{"formula": "tetragonal Ag2BeS4Sn", "sg": "I-4, No. 82", "xc": "a search for surface states (r²SCAN+rVV10)", "remark": "a learned potential puts a cut that couldn't be used 0.17 J/m² lower", "calculated intrusion of empty surface bands into the bulk gap [eV]": 0.00}
{"formula": "triclinic AgGaS5Zn3", "sg": "P1, No. 1", "case": "(021) facet", "xc": "r²SCAN+rVV10", "remark": "a learned potential puts a cut that couldn't be used 0.08 J/m² lower", "electron affinity E_ea calculated with a semilocal XC functional [eV]": 4.01, "VBM depth below vacuum (semi-local functional) [eV]": 6.19}
{"formula": "cubic HfRh", "sg": "Pm-3m, No. 221", "xc": "PBEsol", "theoretical density [g/cc]": 13.84, "decomposition energy (negative if stable) [meV/atom]": 47, "density of states at the Fermi level [per eV per atom]": 0.91}
{"formula": "Sr7Cu16VSi8Se32", "sg": "P1", "xc": "r²SCANh", "theoretical density [g/cc]": 4.92, "decomposition energy (negative if stable) [meV/atom]": 52}
{"formula": "monoclinic S7Sc5", "sg": "C2/m, No. 12", "case": "interstitial lithium", "xc": "r²SCAN", "binding energy of an extra lithium atom to the host lattice [eV]": 0.43, "insertion voltage V_ins (one Li atom added) [V]": 0.43, "relaxation volume of one Li interstitial [Å3]": 6.5, "net spin moment change of the simulation cell after inserting one lithium atom [Bohr magnetons]": 0.00}
{"formula": "SmNi4Si", "sg": "Cmmm", "xc": "r²SCAN", "theoretical density [g/cc]": 8.42, "decomposition energy (negative if stable) [meV/atom]": -53, "density of states at the Fermi level [per eV per atom]": 0.62}
{"formula": "macedonite (O3PbTi)", "xc": "HSE06", "calculated band gap [eV]": 3.1}
{"formula": "hexagonal CaIn2P2", "sg": "P6_3/mmc, No. 194", "xc": "HSE06", "magnetic moment [Bohr magnetons per atom]": 0.0}
{"formula": "Al(SO4)(OH)", "sg": "C2/c", "xc": "r²SCAN", "theoretical density [g/cc]": 3.03, "decomposition energy (negative if stable) [meV/atom]": -18, "E_coh [eV per atom]": 4.88}
{"formula": "tetragonal Fe5Ir4", "sg": "I4/mmm, No. 139", "case": "dilute solid solution of vanadium", "xc": "r²SCAN", "solution enthalpy ΔH_sol of vanadium [eV]": -0.90, "solution energy of V referenced to its chemical potential at saturation [eV]": 0.49, "V(cell with one V solute) − V(pristine cell) [Å3]": 1.2}
{"formula": "orthorhombic O5Ra2Y2", "sg": "Pbam, No. 55", "xc": "r²SCAN", "depth of the hole polaron level [eV]": 1.48, "self-trapped hole (STH) binding energy [eV]": 0.56}
{"formula": "hexagonal BiO19Ta7", "sg": "P-6c2, No. 188", "xc": "HSE06", "calculated band gap [eV]": 4.4}
{"formula": "ThTaC2", "sg": "R-3m", "xc": "r²SCAN", "formation enthalpy [eV per atom]": -0.5}
{"formula": "rhombohedral Al15As4MnSb12", "sg": "R3m, No. 160", "xc": "r²SCAN+rVV10", "formation enthalpy [eV per atom]": -0.3}
{"formula": "Ba3Ho2O6", "sg": "I4/mmm", "case": "Pb on Ho's site", "xc": "the study of a defect in HSE06 (with r²SCAN's lattice and size correction)", "remark": "4f levels left out", "donor level below the CBM (HSE06) [eV]": 2.05, "acceptor transition level of the defect above the valence band maximum (HSE06) [eV]": 1.94, "HSE06-calculated depth ΔE of the deepest defect level from the closer of E_c and E_v [eV]": 1.94}
{"formula": "orthorhombic Nd2Ni2Rh", "sg": "Cmce, No. 64", "xc": "r²SCAN", "mean atomic volume [Å³ per atom]": 19}
{"formula": "orthorhombic Ag4Ba3Bi4", "sg": "Immm, No. 71", "xc": "r²SCAN", "theoretical density [g/cc]": 8.34, "decomposition energy (negative if stable) [meV/atom]": 21, "E_coh [eV per atom]": 3.06, "density of states at the Fermi level [per eV per atom]": 0.16}
{"formula": "monoclinic Mg32Rh31Si32Y", "sg": "Cm, No. 8", "xc": "r²SCAN", "formation enthalpy [eV per atom]": -0.7}
{"formula": "orthorhombic CrO3Sc", "sg": "Pnma, No. 62", "xc": "r²SCAN+U+rVV10, without spin-orbit coupling, at 300 K", "conduction-band density of states effective mass [mₑ]": 3.05, "m*_DOS,h [mₑ]": 7.38}
{"formula": "orthorhombic CoCrHf", "sg": "Amm2, No. 38", "xc": "r²SCAN", "shear modulus [GPa]": 52, "elastic modulus [GPa]": 134}
{"formula": "orthorhombic Fe6Ga6Sc", "sg": "Immm, No. 71", "xc": "r²SCAN", "magnetic moment [Bohr magnetons per atom]": 1.0}
{"formula": "FeSi-type CrSi", "xc": "r²SCANh", "remark": "the magnetic order is undecided", "magnetic moment [Bohr magnetons per atom]": 0.3}
{"formula": "monoclinic BiCaMgO6Ta", "sg": "Pc, No. 7", "xc": "HSE06", "calculated band gap [eV]": 4.4}
{"formula": "orthorhombic GeN2Ti4", "sg": "Cmcm, No. 63", "xc": "r²SCAN", "elongation of the equilibrium crystal habit": 1.26, "degree of flatness of the equilibrium particle shape": 1.01, "fractional area of the dominant set of symmetry-equivalent faces on the Wulff polyhedron [%]": 57, "average surface energy of the equilibrium crystal shape [J/m^2]": 1.828, "5 nm particle formation energy [eV per atom]": -1.225, "particle sphericity from the Wulff construction": 0.89}
{"formula": "monoclinic GdI6Tl3", "sg": "C2, No. 5", "xc": "an estimate of Ce³⁺'s light (r²SCAN+U ΔSCF and a learned potential's force constants, scaled to measurement)", "estimated Ce³⁺ 5d→4f emission energy [eV]": 3.13}
{"formula": "MoSb2Se", "sg": "P21/c", "xc": "r²SCAN", "shear modulus [GPa]": 29, "elastic modulus [GPa]": 73}
{"formula": "NiAs-type STi", "case": "interstitial hydrogen", "xc": "r²SCAN", "binding energy of an extra hydrogen atom to the host lattice [eV]": -0.68, "relaxation volume of one H interstitial [Å3]": 3.4, "net spin moment change of the simulation cell after inserting one hydrogen atom [Bohr magnetons]": 1.65}
{"formula": "monoclinic C6Nb5Zr", "sg": "C2/m, No. 12", "case": "interstitial nitrogen", "xc": "r²SCAN", "net spin moment change of the simulation cell after inserting one nitrogen atom [Bohr magnetons]": 0.00}
{"formula": "hexagonal Co6Ge6Mg", "sg": "P6/mmm, No. 191", "xc": "r²SCAN", "magnetic moment [Bohr magnetons per atom]": 0.0}
{"formula": "distorted infinite-layer CaFeO2", "xc": "r²SCAN", "remark": "without LO-TO splitting", "highest phonon wavenumber at q = 0 (without LO–TO splitting) [cm-1]": 645}
{"formula": "Zn3Al2Te6", "sg": "C2", "xc": "HSE06", "calculated band gap [eV]": 2.3}
{"formula": "CuAu-ordered InGaSb2", "sg": "P-4m2", "case": "interstitial Mn", "xc": "r²SCAN+rVV10, against HSE06's band edges", "deepest defect energy level (above the VBM or below the CBM, whichever is closer) [eV]": 0.11}